First-principles data

* CsS₃Ta (P6₃mc, hexagonal): r2SCAN, averaged at 300 K mean hole mass 1.41 mₑ
* NaHfFeH6 (F-43m): DFT-r2SCAN energy of formation -0.26 eV/atom
* Cl₄O₄Rb₂ (I-42m, tetragonal): DFT-HSE06 electronic permittivity 2.32, lowest optical vibration at Γ -25 cm⁻¹, highest vibration at Γ, with the longitudinal shift 1168 cm⁻¹
* CaP₄Rh₆ (P-6m2, hexagonal): DFT-PBE volume 14.3 Å³/atom
* As₂I₂S₅Sb₂ (C2, monoclinic): DFT-HSE06 calculated band gap 2.21 eV
* CaMg2 (P63/mmc): DFT-PBEsol resistivity at 300 K of a square wire 8 nm wide 22.6 μΩ cm
* spinel MgSc₂Te₄: r2SCAN+rVV10 volume 31.3 Å³/atom
* CHg₂NS (C2/m, monoclinic): r2SCAN+D4 (remark: without LO-TO splitting) top optical phonon 2119 cm-1
* RhGa3 (P42/mnm): DFT-r2SCAN root-mean-square Fermi velocity 3.77 10⁵ m/s
* La₃NbSb₅ (P6₃/mcm, hexagonal): a learned potential, Reuss's bound at 300 K, on a structure that the potential relaxed and DFT didn't Reuss bulk modulus at 300 K by a learned potential 67.4 GPa
* uranyl tellurite (Imma, orthorhombic): r2SCAN+rVV10 density 6.55 g/cm³, energy above competing phases 141 meV/atom, cohesive energy 5.49 eV/atom; vs measured: UTeO5 (schmitterite, Pbcm): density = 6.878 g/cm³
* LiYGe (Pnma): DFT-r2SCAN calculated band gap 0.00 eV
* AgAsLi₂ (Cmcm, orthorhombic): r2SCAN+rVV10 (remark: without LO-TO splitting) top optical phonon 392 cm-1
* rubidium hexafluorogermanate (P-3m1, trigonal): DFT-r2SCAN electronic permittivity 2.07, lowest optical vibration at Γ 71 cm⁻¹, highest vibration at Γ, with the longitudinal shift 634 cm⁻¹
* F₃Sn (I4/mmm, tetragonal): DFT-r2SCAN density 4.95 g/cm³, energy above competing phases 122 meV/atom, cohesive energy 3.96 eV/atom
* Ba2(O2)F2 (C2/m): DFT-r2SCAN density 5.29 g/cm³, cohesive energy 5.04 eV/atom
* Pt2AlNbO8 (Imm2): a learned potential, at 300 K with vibrations, on a structure that the potential relaxed and DFT didn't volume at 300 K with vibrations by a learned potential 10.52 Å³ per atom
* Cs₃Se₄Ta (Pnma, orthorhombic): r2SCAN+rVV10 energy of formation -1.41 eV/atom
* NNiSr (P4₂/mmc, tetragonal): PBEsol+Gutzwiller mass enhancement by the Gutzwiller approximation 1.17, electronic heat capacity coefficient γ by the Gutzwiller approximation, per formula unit 3.9 mJ/(mol K²), root-mean-square local moment along one axis by the Gutzwiller approximation, on the most magnetic site 1.00 μB
* NaPdTe (F-43m, cubic): DFT-r2SCAN net moment 0.00 μB/atom
* AsGeSe (C2/m, monoclinic): r2SCAN+D4 net moment 0.00 μB/atom
* AsNbS (Immm, orthorhombic): DFT-r2SCAN width of the hyperbolic range of photon energy 0.29 eV, chroma C* 2, lightness L* 73, redness a* 2, yellowness b* 0.00, least plasma energy over polarisations 1.85 eV
* thallous molybdate (P2₁2₁2₁, orthorhombic): r2SCAN+rVV10 energy of formation -1.67 eV/atom
* Ba2OTe (P4/nmm): r2SCAN+rVV10 volume 31.7 Å³/atom; vs measured: volume = 31.49 Å³/atom (200 K, diffraction)